Calculated properties

formula & space group & functional & remark & volume [Å³ per atom] & observed \\
\hline
Ag3NbO4 & C2/c & DFT-PBEsol & - & 14.9 & - \\
tetragonal BaTiS$_2$O & P4/mmm, No. 123 & DFT-r2SCAN & - & 19.3 & - \\
monoclinic LaScO$_3$ & C2/m, No. 12 & MACE-MPA-0+D3(BJ) (machine-learned potential) & - & 14.5 & LaScO3 (Pnma): volume 13.31 Å³/atom (diffraction) \\
antifluorite Na2Se & Fm-3m & MACE-MPA-0 (machine-learned potential) & - & 26.7 & volume 26.31 Å³/atom (diffraction) \\
tetragonal WSe$_3$ & P4/ncc, No. 130 & GFN1-xTB (tight binding) & doubtful: it relaxed to a cell whose proportions differ from the given one's by over 8% & 25.9 & - \\
Y2AlGa3N6 & P1 & DFT-PBEsol & - & 12.9 & - \\
tetragonal La$_4$BiSb & I4mm, No. 107 & PET-MAD-S 1.6 (machine-learned potential) & - & 33.5 & - \\
orthorhombic ScTaFe & Fmmm, No. 69 & DFT-PBEsol & - & 16.4 & - \\
orthorhombic AlIn$_3$PAs$_3$ & Amm2, No. 38 & PW91 & - & 26.9 & - \\
orthorhombic SnSi$_2$GeO$_8$ & Pmmm, No. 47 & MACE-MPA-0 (machine-learned potential) & - & 9.6 & - \\
monoclinic Ge$_2$Sb$_2$Se$_5$ & Cm, No. 8 & DFT (LDA) & - & 24.6 & - \\
rhombohedral Li$_4$TaNb$_3$O$_{12}$ & R3, No. 146 & DFT-PBE & - & 10.9 & - \\
W2SSe3 & C2/m & PET-MAD-S 1.6+D3(BJ) (machine-learned potential) & - & 20.1 & - \\
monoclinic MgZn$_2$O$_3$ & C2/m, No. 12 & rigid-ion Morse (force field) & - & 9.2 & - \\
tetragonal TeMoO$_6$ & P4cc, No. 103 & RPBE & - & 13.9 & - \\
zinc-blende GaAs & F-43m & DFT-r2SCAN & - & 22.9 & volume 22.59 Å³/atom (diffraction) \\
Ge3Sn3P6N2 & P-6 & DFT-PBE & - & 23.4 & - \\
chalcopyrite AgInSe2 & I-42d & DFT-PBE & - & 29.0 & volume 27.27 Å³/atom (diffraction) \\
tetragonal Zr$_2$Au$_3$In$_3$ & P$\bar{4}$m2, No. 115 & PET-MAD-S 1.6 (machine-learned potential) & - & 20.0 & - \\
tetragonal GaSb & P4/nmm, No. 129 & DFT (LDA) & - & 24.2 & - \\
rhombohedral HgMgTe$_2$ & R3m, No. 160 & DFT-r2SCAN & - & 34.6 & - \\
Bi2In2As3Br3 & Cm & PET-OMAD-S+D3(BJ) (machine-learned potential) & - & 26.8 & - \\
orthorhombic Cs$_2$PbSnICl$_5$ & Pmmm, No. 47 & DFT-PBE & - & 39.5 & - \\
RbYCdAs2 & Cmc21 & PET-OMat-S (machine-learned potential) & - & 28.3 & - \\
MnP-type ZrTe & Pnma, No. 62 & PET-OMAD-S (machine-learned potential) & - & 23.8 & volume 24.20 Å³/atom (293 K, diffraction) \\
rhombohedral W$_4$Re & R$\bar{3}$m, No. 166 & EAM (force field) & - & 15.2 & - \\
NaCl-type LaSe & - & DFT-PBE & - & 28.5 & volume 27.82 Å³/atom (diffraction) \\
hcp Ti & - & PET-OMat-S (machine-learned potential) & - & 17.3 & volume 17.64 Å³/atom (diffraction) \\
orthorhombic TiGeSi & Fdd2, No. 43 & DFT-r2SCAN & - & 14.9 & - \\
clinopyroxene CaCoSi$_2$O$_6$ & - & rigid-ion Morse (force field) & - & 11.3 & volume 11.09 Å³/atom (diffraction) \\
InGaS2 & R3m & PET-MAD-S 1.6+D3(BJ) (machine-learned potential) & - & 23.7 & - \\
monoclinic PdNiSi$_2$ & P2$_1$/m, No. 11 & DFT-PBEsol & - & 13.3 & - \\